crystal & space group & system & theory & volume [Å³ per atom] & experiment \\
\hline
ordered W$_{0.5}$Mo$_{0.5}$ & Cmmm, orthorhombic & - & r²SCAN & 15.8 & - \\
rocksalt ScS & Fm-3m, cubic & (111) biaxial strain, ε = +2% & GGA-PBEsol & 17.4 & unstrained ScS (Fm-3m): volume = 17.23 Å³/atom (diffraction) \\
ZrCu2Zn & Fm-3m & - & LDA & 13.9 & volume = 14.75 Å³/atom (diffraction) \\
CsCl-type RhMg & Pm-3m & - & GGA-PBEsol & 14.7 & volume = 14.88 Å³/atom (diffraction) \\
cubic perovskite CsCdF3 & - & +1% biaxial strain in the (001) plane & r²SCAN & 18.3 & - \\
beta-Mg$_{2}$Si & - & - & GGA-PBE & 21.5 & volume = 21.34 Å³/atom (diffraction) \\
hcp Zr & - & under 6 GPa & optB86b-vdW & 21.6 & Zr (P63/mmc) at ambient pressure: volume = 23.28 Å³/atom (diffraction) \\
ZrTaSi & Ima2 & - & r²SCAN & 17.5 & - \\